Computed values

crystal & symmetry & method & result & measured \\
\hline
cubic thallium monoiodide & - & r2SCAN+rVV10, averaged at 300 K & mean hole mass 0.57 mₑ & - \\
MnBr2 & P-3m1 & r2SCAN+U+rVV10, averaged at 300 K & mean hole mass 2.40 mₑ & - \\
monoclinic O$_{5}$Pb$_{2}$W & C2/c, No. 15 & r2SCAN, averaged at 300 K & mean hole mass 1.47 mₑ & - \\
hexagonal zinc thioindate & P3m1, No. 156 & r2SCAN+rVV10, averaged at 300 K & mean hole mass 0.81 mₑ & - \\
hexagonal N$_{4}$Si$_{2}$W & P6$_{3}$/mmc, No. 194 & r2SCAN, averaged at 300 K & mean hole mass 1.02 mₑ & - \\
MgCdSn2O6 & R3 & a calculation of effective masses (r2SCAN on HSE06's structure, without spin-orbit coupling) & mean hole mass 2.93 mₑ; density-of-states mass of the electrons 0.25 mₑ; electron mass in the lightest direction 0.25 mₑ; electron mass in the heaviest direction 0.26 mₑ; electrons' distance to the next band at their edge 3.75 eV; density-of-states mass of the holes 4.52 mₑ & - \\
dolomite-type C$_{2}$CdMgO$_{6}$ & R$\bar{3}$, No. 148 & r2SCAN, averaged at 300 K & mean hole mass 3.65 mₑ & - \\
cubic MgS (magnesium monosulfide) & F$\bar{4}$3m, No. 216 & r2SCAN+rVV10, averaged at 300 K & mean hole mass 1.56 mₑ & - \\
thortveitite-type magnesium diarsenate & - & a calculation of effective masses (r2SCAN on HSE06's structure, without spin-orbit coupling) & mean hole mass 2.30 mₑ; density-of-states mass of the electrons 0.42 mₑ; electron mass in the lightest direction 0.38 mₑ; electron mass in the heaviest direction 0.47 mₑ; electrons' distance to the next band at their edge 3.61 eV; density-of-states mass of the holes 3.21 mₑ & - \\
trigonal AgAlSSe & P3m1, No. 156 & r2SCAN, averaged at 300 K & mean hole mass 1.45 mₑ & - \\
tetragonal ZnSiAs$_{2}$ (zinc silicon diarsenide) & P$\bar{4}$2c, No. 112 & a calculation of effective masses (r2SCAN on HSE06's structure, without spin-orbit coupling) & mean hole mass 0.34 mₑ; density-of-states mass of the electrons 0.18 mₑ; electron mass in the lightest direction 0.17 mₑ; electron mass in the heaviest direction 0.20 mₑ; electrons' distance to the next band at their edge 0.93 eV; density-of-states mass of the holes 0.36 mₑ & - \\
rhombohedral MnNiO$_{6}$Tl$_{2}$ & R3, No. 146 & r2SCAN+U, averaged at 300 K & mean hole mass 1.57 mₑ & - \\
monoclinic N$_{21}$Si$_{17}$ & C2/m, No. 12 & r2SCAN, averaged at 300 K & mean hole mass 1.02 mₑ & - \\
TlCaI3 & Cmcm & r2SCAN, averaged at 300 K & mean hole mass 1.68 mₑ & - \\
monoclinic BaO$_{8}$SnV$_{2}$ & C2/m, No. 12 & r2SCAN, averaged at 300 K & mean hole mass 2.71 mₑ & - \\
trigonal BS (boron monosulfide) & P$\bar{3}$m1, No. 164 & r2SCAN+rVV10, averaged at 300 K & mean hole mass 0.62 mₑ & BS (R-3m): hole mass 0.93 m_e (in the basal plane, 295 K, micro-ARPES) \\
tetragonal CuAlCl$_{4}$ (cuprous tetrachloroaluminate) & P$\bar{4}$2c, No. 112 & r2SCAN+rVV10, averaged at 300 K & mean hole mass 12.24 mₑ & - \\
BePdS2 & P42/mmc & a calculation of effective masses (r2SCAN on HSE06's structure, without spin-orbit coupling) & mean hole mass 0.92 mₑ; hole mass in the lightest direction 0.73 mₑ; hole mass in the heaviest direction 1.98 mₑ; density-of-states mass of the holes 0.96 mₑ; holes' distance to the next band at their edge 0.42 eV; holes' least distance to the next band, among the states near their edge 0.15 eV & - \\
NaCaSb & Pnma & r2SCAN+rVV10, averaged at 300 K & mean hole mass 0.61 mₑ & - \\
rhombohedral Ge$_{5}$STe$_{4}$ & R3m, No. 160 & r2SCAN+D4, averaged at 300 K & mean hole mass 0.56 mₑ & - \\
cubic PbS$_{4}$Sr$_{3}$ & Pm$\bar{3}$m, No. 221 & r2SCAN, averaged at 300 K & mean hole mass 0.21 mₑ & - \\
Pb3V2O8 & R-3m & r2SCAN+rVV10, averaged at 300 K & mean hole mass 1.78 mₑ & - \\
Be2W2BN5 & R3m & r2SCAN, averaged at 300 K & mean hole mass 0.54 mₑ & - \\
orthorhombic ClCu$_{3}$I$_{2}$ & Imm2, No. 44 & r2SCAN+D4, averaged at 300 K & mean hole mass 1.00 mₑ & - \\